Computed values

When RaIrNiSe6 [P312] (on the lattice of RaIrPtSe6) is calculated with HSE06, the calculated band gap is 0.0 eV.

We ran PBEsol on PtPdSb4 [Imma] and found that its formation enthalpy is -0.3 eV/atom.

We ran BEEF-vdW on 1T-SiTe<sub>2</sub> [P-3m1, no. 164] and found that its V/N is 29 Å^3/atom.

We ran TPSS on ordered Ga<sub>0.6</sub>Al<sub>0.4</sub>As [I-4m2, no. 119] (+1.5% [100] uniaxial strain) and found that its electron effective mass is 0.06 m_0.

We ran PBEsol on GaNb<sub>2</sub> [I4/mmm, no. 139] and found that its electronic density of states near the Fermi level (within about 0.2 eV) is 0.971 states/eV per atom, its average electron speed at the Fermi level is 2.854 10⁵ m/s, its modulus of rigidity (Hill average) is 70.00 GPa, its Young's modulus (Voigt–Reuss–Hill average) is 185.0 GPa, its second-order elastic constant C<sub>11</sub> is 249.7 GPa and its second-order elastic constant C<sub>12</sub> is 149.1 GPa.

We ran optB88-vdW on RuRh [P-3m1] (+2% uniaxial strain along [11-20]) and found that its electronic density of states near the Fermi level (within about 0.2 eV) is 1.199 states/eV per atom.

When GaCaF<sub>5</sub> [C2/m, no. 12] is calculated with AM05, the calculated band gap is 5.9 eV.

When cubic perovskite AlLaO<sub>3</sub> is calculated with r²SCAN, the V/N is 11 Å^3/atom. Experiment gives it a volume of 11.11 Å³/atom (diffraction).

We ran HSE06 on GaCo<sub>2</sub>Fe<sub>2</sub> [R-3m, no. 166] (remark: doubtful: it includes the strain energy of another functional's geometry) and found that its formation enthalpy is -0.2 eV/atom.

When Sn5SSe3Te [I4mm] (at 1.5 GPa) is calculated with r²SCAN, the unit-cell parameter a is 4.248 angstrom, the c-axis lattice parameter is 30.30 angstrom, the volumetric mass density is 6.014 g/cm^3, the mean distance to the closest neighbouring atom is 2.830 angstrom, the shortest Sn–X distance (X in the first shell) is 2.683 angstrom and the maximum first-shell Sn–neighbour separation r<sub>max</sub> is 3.505 angstrom.

When C<sub>20</sub>H<sub>20</sub>F<sub>6</sub>O<sub>4</sub>PS<sub>12</sub> [P-1, no. 2] is calculated with r2SCAN+D3(BJ), the electronic density of states near the Fermi level (within about 0.4 eV) is 0.068 states/eV per atom.

When In<sub>2</sub>Pd<sub>2</sub>AgAu [P3m1, no. 156] (biaxially strained by +3% in the (0001) plane) is calculated with PBEsol, the V/N is 18 Å^3/atom.

We ran HSE06 on Sr2MgAl7 [P-4m2] and found that its V/N is 23 Å^3/atom.

When K<sub>3</sub>AsS<sub>4</sub> [I-42m, no. 121] is calculated with PET-OMAD-S (machine-learned potential), the formation enthalpy is -0.8 eV/atom.

When hexagonal Co<sub>3</sub>N (biaxially strained by -1.5% in the (11-20) plane) is calculated with PBEsol, the electronic density of states near the Fermi level (within about 0.2 eV) is 1.200 states/eV per atom, the near-E<sub>F</sub> spin polarization is -40.27 %, the maximum spin magnetic moment on a single atom is 0.817 μB, the energy relative to the unstrained structure is 5.110 meV per atom and the average in-plane stress (tensile positive) is -6.062 GPa.

We ran HSE06 on GaAlAg<sub>4</sub>Y<sub>6</sub> [C2/m, no. 12] (biaxially strained by +2.4% in the (010) plane) and found that its electronic density of states near the Fermi level (within about 0.4 eV) is 0.605 states/eV per atom, its energy relative to the unstrained structure is 9.190 meV per atom and its average in-plane stress (tensile positive) is 2.479 GPa.